Simulation summary

Ca$_{3}$PSb (Pmm2) by DFT (PBEsol) -> cell volume per atom 33.7 A^3/atom
InGaO$_{3}$ (P6$_{3}$/mmc) by DFT (PBE) -> cell volume per atom 12.0 A^3/atom [observed: volume = 11.42 Å³/atom (diffraction)]
vacancy-ordered double perovskite cesium hexachlorostannate (Fm$\bar{3}$m) by PET-OMAD-S+D3(BJ) (machine-learned potential) -> cell volume per atom 28.2 A^3/atom [observed: volume = 30.97 Å³/atom (diffraction)]
SnGe$_{6}$C (P3m1) by DFT (PBEsol) -> cell volume per atom 21.1 A^3/atom
Ag2NiGe (P3m1), at 5 GPa by PET-MAD-S 1.6 (machine-learned potential) -> cell volume per atom 14.9 A^3/atom
Hg$_{2}$BiCl (R3m), at p = 0.5 GPa by DFT (PBE) -> cell volume per atom 37.1 A^3/atom
ReMoO$_{6}$ (P4/mmm), +2% [100] uniaxial strain by MACE-MPA-0 (machine-learned potential) -> cell volume per atom 14.2 A^3/atom
WMoO$_{6}$ (Amm2), at p = 6 GPa by vdW-DF2 -> cell volume per atom 14.3 A^3/atom
B$_{2}$NP (P3m1), +1% [0001] uniaxial strain by GFN1-xTB (tight binding) -> cell volume per atom 9.0 A^3/atom
La3Si2 (P4/mbm), -1% biaxial strain in the (110) plane by SevenNet-0 (machine-learned potential) -> cell volume per atom 27.8 A^3/atom
Al2GaInP4 (#160), biaxial ε_∥ = -3%, (0001) plane by DFT (PBE) -> cell volume per atom 21.2 A^3/atom
TiSnO (P3m1) by MACE-MPA-0 (machine-learned potential) (remark: doubtful: it relaxed to a cell whose proportions differ from the given one's by over 8%) -> cell volume per atom 21.2 A^3/atom